Computed values

alpha-ThSi2-type LaSi2 [I41/amd] was studied in DFT (r2SCAN), where its unit cell dimension a equals 4.3764 angstrom and its lattice parameter c equals 13.6957 angstrom. Measurements on it find a = 4.281, c = 13.75 Å (diffraction). An In atom (bonded to 6 O; 2.84 Å from the defect) at interstitial H (charge -1; as H on metal; nearest metals In at 1.9 Å, In at 1.9 Å, In at 2.8 Å, In at 3.0 Å and In at 3.3 Å) in indium gallium oxide (amorphous, 2 In per 1 Ga) was studied in DFT (r2SCAN) (remark: such values missed their lab check, which had only other elements; a learned potential made the glass; usually not the lowest form at this charge; includes a lasting rearrangement of the glass), where its ¹¹⁵In quadrupolar coupling constant C_Q equals -274 MHz and its η (EFG) equals 0.34.